Q: What does r²SCAN give for LiMgN (F-43m)?
A: The density is 2.470 g/cm³, the mean distance to the nearest neighbour is 2.146 Å, the lattice constant a is 4.955 Å and the mean distance from the N site to its 8 nearest neighbours is 2.146 Å.
Experimentally, it has a = 4.955 Å (experimental value quoted from Kuriyama and co-workers). Experimentally, LiMgN (antifluorite type) has a density of 2.41 g/cm³.

Task: estimate the r²SCAN result for Hf₂ZrTi₃N₆ (C2/m).
Answer: density 8.767 g/cm³, mean distance to the nearest neighbour 2.170 Å, lattice constant a 5.411 Å, lattice constant b 9.373 Å, lattice constant c 5.361 Å and β of the conventional cell 109.7 °

Q: What does r²SCAN give for zinc-blende BeS (-1.5% biaxial strain in the (001) plane)?
A: The density is 2.402 g/cm³, the mean distance to the nearest neighbour is 2.097 Å, the shortest distance from Be to its first shell of neighbours is 2.097 Å, the longest distance from Be to its first shell of neighbours is 2.097 Å and the strain normal to the (001) plane is 1.158 %.
Measurements on unstrained BeS (ZnS type, F-43m) find a density of 2.36 g/cm³.

Task: estimate the r²SCAN result for LaScO₃ (P6̄m2).
Answer: density 4.123 g/cm³, mean distance to the nearest neighbour 2.225 Å, lattice constant a 5.980 Å, lattice constant c 3.016 Å and mean distance from the Sc site to its 6 nearest neighbours 2.179 Å
Experiment gives LaScO3 (perovskite, Pnma) a density of 5.786 g/cm³ (from unit-cell volume).

Task: estimate the r²SCAN result for TaWMoRh (P4mm).
Answer: density 14.79 g/cm³, mean distance to the nearest neighbour 2.700 Å, lattice constant a 3.191 Å, lattice constant c 6.217 Å and mean distance from the W site to its 14 nearest neighbours 2.921 Å

Task: estimate the r²SCAN result for Ti2GaB6 (R-3m).
Answer: density 4.872 g/cm³, mean distance to the nearest neighbour 1.953 Å, lattice constant a 5.205 Å, lattice constant c 10.04 Å and mean distance from the Ti site to its 12 nearest neighbours 2.410 Å

Task: estimate the GGA-PBEsol result for Sr2Mg2CdAgSn4 (C222).
Answer: density 5.747 g/cm³, mean distance to the nearest neighbour 2.977 Å, lattice constant a 6.582 Å, lattice constant b 12.25 Å, lattice constant c 6.586 Å and mean distance from Ag to its 4 nearest neighbours 2.814 Å

Q: What does rVV10 give for TiSn₃Te₃S₅ (Pm)?
A: The density is 4.860 g/cm³, the mean distance to the nearest neighbour is 2.650 Å, the lattice constant a is 6.434 Å, the lattice constant b is 3.689 Å, the lattice constant c is 13.64 Å and the β of the conventional cell is 92.16 °.

Q: What does r²SCAN give for Cd₃Zn₄O₇ (R3m)?
A: The density is 6.216 g/cm³, the mean distance to the nearest neighbour is 2.016 Å, the lattice constant a is 3.337 Å, the lattice constant c is 59.05 Å and the mean distance from the O site to its 4 nearest neighbours is 2.071 Å.

Task: estimate the r²SCAN result for Na₂Cu₂ZrTe₄ (C2/m).
Answer: density 5.531 g/cm³, mean distance to the nearest neighbour 2.780 Å, lattice constant a 15.30 Å, lattice constant b 4.122 Å, lattice constant c 8.015 Å and β of the conventional cell 113.1 °

Task: estimate the HSE result for AgAlS₂ (R3̄m).
Answer: density 4.179 g/cm³, mean distance to the nearest neighbour 2.377 Å, lattice constant a 3.541 Å, lattice constant c 21.85 Å and mean distance from the S site to its 4 nearest neighbours 2.398 Å
Experimentally, AgAlS2 (chalcopyrite, I-42d) has a density of 3.94 g/cm³.

Task: estimate the HSE result for Ba₃OTe₂ (P3̄m1).
Answer: density 5.457 g/cm³, mean distance to the nearest neighbour 3.202 Å, lattice constant a 4.551 Å, lattice constant c 11.59 Å and mean distance from the Te site to its 6 nearest neighbours 3.422 Å

Task: estimate the GGA-PBEsol result for Pb₂Cd₂Se₃Te (Pm).
Answer: density 6.007 g/cm³, mean distance to the nearest neighbour 2.721 Å, lattice constant a 7.731 Å, lattice constant b 4.469 Å, lattice constant c 8.031 Å and β of the conventional cell 90.74 °

Task: estimate the r²SCAN result for In₇As₄Sb₃ (R3m).
Answer: density 5.558 g/cm³, mean distance to the nearest neighbour 2.693 Å, lattice constant a 4.459 Å, lattice constant c 76.44 Å and mean distance from the In site to its 4 nearest neighbours 2.732 Å

Q: What does r²SCAN give for SrAg₂InGe (Imm2)?
A: The density is 6.978 g/cm³, the mean distance to the nearest neighbour is 2.796 Å, the lattice constant a is 4.343 Å, the lattice constant b is 4.549 Å, the lattice constant c is 11.82 Å and the mean distance from the In site to its 4 nearest neighbours is 2.780 Å.

Task: estimate the r²SCAN result for CdNbPt2 (P4/mmm).
Answer: density 14.87 g/cm³, mean distance to the nearest neighbour 2.818 Å, lattice constant a 2.880 Å, lattice constant c 8.017 Å and mean distance from the Cd site to its 12 nearest neighbours 2.906 Å

Task: estimate the r²SCAN result for Hg₅S₄Se (I4/mmm).
Answer: density 9.307 g/cm³, mean distance to the nearest neighbour 2.748 Å, lattice constant a 3.918 Å, lattice constant c 28.13 Å and mean distance from the Hg site to its 6 nearest neighbours 2.785 Å

Task: estimate the r²SCAN result for SrP (Immm).
Answer: density 3.264 g/cm³, mean distance to the nearest neighbour 2.665 Å, lattice constant a 4.568 Å, lattice constant b 6.629 Å, lattice constant c 7.969 Å and mean distance from the P site to its first shell of neighbours 2.248 Å

Q: What does r²SCAN+D3(BJ) give for VMoSSe₃ (P3m1)?
A: The density is 5.848 g/cm³, the mean distance to the nearest neighbour is 2.463 Å, the lattice constant a is 3.275 Å, the lattice constant c is 12.71 Å and the mean distance from the V site to its 6 nearest neighbours is 2.473 Å.

Task: estimate the r²SCAN result for Ta2Ti3Ir (R-3m).
Answer: density 11.61 g/cm³, mean distance to the nearest neighbour 2.711 Å, lattice constant a 5.292 Å, lattice constant c 12.34 Å and mean distance from the Ta site to its 16 nearest neighbours 3.088 Å

Task: estimate the r²SCAN result for LaPdIn₃ (I4mm).
Answer: density 7.856 g/cm³, mean distance to the nearest neighbour 2.792 Å, lattice constant a 4.633 Å, lattice constant c 11.61 Å and mean distance from the Pd site to its 5 nearest neighbours 2.653 Å

Q: What does r²SCAN give for MgZrIrIn (F4̄3m) (+3% uniaxial strain along [110])?
A: The density is 9.662 g/cm³, the mean distance to the nearest neighbour is 2.841 Å, the shortest distance from Ir to its first shell of neighbours is 2.835 Å, the longest distance from Ir to its first shell of neighbours is 2.903 Å and the mean transverse strain is -0.868 %.

Task: estimate the r²SCAN result for TaNbB₄ (Pmma) (2 + 2 superlattice).
Answer: density 9.571 g/cm³, mean distance to the nearest neighbour 2.001 Å, lattice constant a 3.094 Å, lattice constant b 3.316 Å, lattice constant c 10.72 Å and mean distance from Ta to its 12 nearest neighbours 2.436 Å

Q: What does r²SCAN give for ZrTe (I41md)?
A: The density is 7.468 g/cm³, the mean distance to the nearest neighbour is 2.925 Å, the lattice constant a is 3.830 Å, the lattice constant c is 13.27 Å and the mean distance from the Zr site to its 6 nearest neighbours is 2.925 Å.